Computed values

antiperovskite PbCa3O was studied in rSCAN (remark: doubtful: the differences between the cells may be largely numerical noise or rounding), where its lowest optical phonon at the zone centre (negative if imaginary) equals 71.50 cm⁻¹.
TaC (#194) was studied in PET-OMAD-S (machine-learned potential), where its lowest optical phonon at the zone centre (negative if imaginary) equals 147.1 cm⁻¹.
Within GGA-PBEsol, perite (BiPbO2Cl) (biaxially strained by -2% in the (100) plane) is found to have a lowest optical phonon at the zone centre (negative if imaginary) of 70.48 cm⁻¹, a mean electronic relative permittivity of 6.131 and a long-wavelength refractive index (mean over directions) of 2.476.
Within PET-OMAD-S (machine-learned potential), MoHfN (#119) is found to have a lowest optical phonon at the zone centre (negative if imaginary) of 144.5 cm⁻¹.
Cr2VO6 (#65) was studied in PET-OMat-S (machine-learned potential), where its lowest optical phonon at the zone centre (negative if imaginary) equals -105.5 cm⁻¹.
NiPt2Ru (#123) (uniaxial ε_[110] = -3.6%, ε⊥ = 0) was studied in PET-OMAD-S (machine-learned potential), where its lowest optical phonon at the zone centre (negative if imaginary) equals 113.3 cm⁻¹.
wurtzite GaSb (#186) (biaxially strained by -0.5% in the (0001) plane) was studied in GGA-PBEsol, where its lowest optical phonon at the zone centre (negative if imaginary) equals 37.59 cm⁻¹.
HgPbSSe (#160) was studied in PET-OMAD-S (machine-learned potential), where its lowest optical phonon at the zone centre (negative if imaginary) equals 15.78 cm⁻¹.
Within MACE-MPA-0 (machine-learned potential), SnC (#160) is found to have a lowest optical phonon at the zone centre (negative if imaginary) of 50.10 cm⁻¹.
Within vdW-DF-cx, antiperovskite InTi3N is found to have a lowest optical phonon at the zone centre (negative if imaginary) of 160.9 cm⁻¹.
Within SevenNet-l3i5 (machine-learned potential), Zn4NiMn3 (#65) is found to have a lowest optical phonon at the zone centre (negative if imaginary) of 77.86 cm⁻¹.
Within PBE+D3(BJ), rhombohedral SbI3 (#148) (biaxially strained by +0.5% in the (0001) plane) is found to have a lowest optical phonon at the zone centre (negative if imaginary) of 36.01 cm⁻¹, a mean electronic relative permittivity of 7.507, a long-wavelength refractive index (mean over directions) of 2.740 and a birefringence (extraordinary less ordinary index) of -0.332. Experimentally, unstrained SbI3 (R-3) has an electronic permittivity of 5.3 (in the basal plane), a refractive index of 2.78 (at 589 nm, 298 K) and a size of the birefringence of 0.46 (single crystal, at 700 nm, 295 K, uniaxial negative).
FeCoNiPb (F-43m) was studied in EAM (force field), where its lowest optical phonon at the zone centre (negative if imaginary) equals 138.1 cm⁻¹.
perovskite CdCsF3 was studied in SevenNet-0 (machine-learned potential), where its lowest optical phonon at the zone centre (negative if imaginary) equals 70.38 cm⁻¹.
Within GGA-PBEsol, ZnGeN2 (#160) (P = 2.5 GPa) is found to have a lowest optical phonon at the zone centre (negative if imaginary) of 118.1 cm⁻¹.
Ba5Ge3H (I4/mcm) was studied in PET-OMAD-S (machine-learned potential), where its lowest optical phonon at the zone centre (negative if imaginary) equals -29.45 cm⁻¹.
Within SevenNet-0 (machine-learned potential), CuAu-ordered InGaP2 (P-4m2) is found to have a lowest optical phonon at the zone centre (negative if imaginary) of 86.10 cm⁻¹.
YCd3 (Fm-3m) (at 2 GPa) was studied in PET-OMat-S (machine-learned potential), where its lowest optical phonon at the zone centre (negative if imaginary) equals 100.6 cm⁻¹.
LuSi2 (P6/mmm) (+1.5% biaxial strain in the (0001) plane) was studied in GGA-PBE, where its lowest optical phonon at the zone centre (negative if imaginary) equals 149.7 cm⁻¹.
Within GGA-PBE, Mn2K2RbF7 (#139) (+1.5% biaxial strain parallel to (001), zero out-of-plane strain) (remark: not the ground state) is found to have a lowest optical phonon at the zone centre (negative if imaginary) of 55.26 cm⁻¹.
TiSi (#65) (biaxially strained by +3% in the (010) plane) was studied in PET-OMat-S (machine-learned potential), where its lowest optical phonon at the zone centre (negative if imaginary) equals 181.6 cm⁻¹.
Within LDA, FeSi-type RuSi (#198) is found to have a lowest optical phonon at the zone centre (negative if imaginary) of 164.0 cm⁻¹.
SrHgAsBr (Pmm2) was studied in GGA-PBEsol, where its lowest optical phonon at the zone centre (negative if imaginary) equals 42.24 cm⁻¹.
Within GGA-PBE, CuAu-ordered GaSb0.5As0.5 (biaxially strained by -1.6% in the (110) plane) is found to have a lowest optical phonon at the zone centre (negative if imaginary) of 57.68 cm⁻¹.